{"compound": "NaW3Si6", "space_group": "P4/mmm, no. 123", "method": "r2SCAN+rVV10", "formation enthalpy [eV/atom]": -0.23}
{"compound": "Cr8PaSn7GeAs7O48", "space_group": "Cmm2", "method": "r2SCAN+U", "ρ [g cm⁻³]": 6.25, "energy relative to competing phases [meV/atom]": 45}
{"compound": "Ti3N2", "space_group": "Immm", "method": "r²SCAN", "ρ [g cm⁻³]": 5.03, "energy relative to competing phases [meV/atom]": 4, "cohesion energy [eV/atom]": 6.40, "density of states at the Fermi level [per eV per atom]": 0.46}
{"compound": "CaSnN2", "space_group": "Pna21", "method": "HSE", "calculated smallest direct gap [eV]": 2.48, "calculated SOC-corrected band gap [eV]": 2.49, "experiment": "CaSnN2 (R-3m): band gap = 2.3 eV (UV-vis diffuse reflectance)"}